compound, space group, theory, result, measured
Mg2VO3, "P-3m1, no. 164", r²SCAN, thermal-conductivity-weighted median phonon mean free path at 300 K from r2SCAN BTE calculations 26.6 nm; four-phonon contribution to the total scattering rate of heat-carrying phonons at 300 K (r2SCAN) 7.03 %, -
Ho2GaSe, Cmcm, r²SCAN, heat of formation -1.4 eV atom⁻¹, -
Mg3ZnO4, "Cm, no. 8", Boltzmann equation in r2SCAN, "off-diagonal share of the lattice thermal conductivity at 300 K from r2SCAN Boltzmann transport 0.59 %; κph anisotropy ratio (max/min, 300 K, r2SCAN-BTE) 1.35; smallest eigenvalue of the κL tensor at 300 K (r2SCAN-BTE) 30.64 W/(m·K); mean relative spectral width of the phonon modes at 300 K from Boltzmann transport theory at the r²SCAN level 0.66 %; κl,avg at T = 300 K (r²SCAN) 34.7 W/(m·K)", -
CaThNb2O8, C2, "r2SCAN, quasi-harmonic to first order", mean linear thermal expansion coefficient at 300 K from r2SCAN 12.5 10⁻⁶/K; r²SCAN mean coefficient of linear thermal expansion (CLTE) between 300 and 1000 K 13.6 10⁻⁶/K; r2SCAN Grüneisen parameter γ at 300 K 1.79; (∂P/∂T)_V at 300 K (r2SCAN) 4.35 MPa/K, -
K3Tl(TeO3)2, "P-3, no. 147", HSE06, magnetic moment 0.0 μ_B/atom, -
CoHf2N2, I4/mmm, r²SCAN, median-to-maximum ratio of the plasma frequencies along the three principal axes 1; solar absorptance of a flat surface 59 %; daylight transmittance at a film thickness of 10 nm 37 %; −Re(ε)/Im(ε) at a wavelength of 633 nm 0.00; 633 nm reflectivity 37 %; absolute reflectance anisotropy between polarizations at 633 nm 0 points, -
pyrochlore Lu2V2O7, -, HSE06, magnetic moment 0.2 μ_B/atom, "net moment 0.176 μB/atom (at 5 K, by magnetisation measurements, on a polycrystal)"
Mn3Sn2, "Pnma, no. 62", "r2SCAN, from the optical spectrum", Drude plasma frequency 3.45 eV, -